Calculated properties

Q: What does SevenNet-l3i5+D3(BJ) (machine-learned potential) give for SrMg2Bi2 (I4/mmm) (+2% biaxial strain in the (001) plane) (remark: without LO-TO splitting)?
A: The highest Γ-point phonon frequency is 213 1/cm.

Task: estimate the r2SCAN+D4 result for GaTlO2Cl2 (C2/c, monoclinic).
Answer: average electron effective mass 0.31 m_e

Task: estimate the DFT-r2SCAN result for GaCo (P2_13, cubic).
Answer: cell volume per atom 12.3 A^3/atom
As measured, GaCo (Pm-3m) has a volume of 11.92 Å³/atom (diffraction).

Task: estimate the TPSS result for Cs2GeCl2I2 (I4/mmm, tetragonal).
Answer: average electron effective mass 0.30 m_e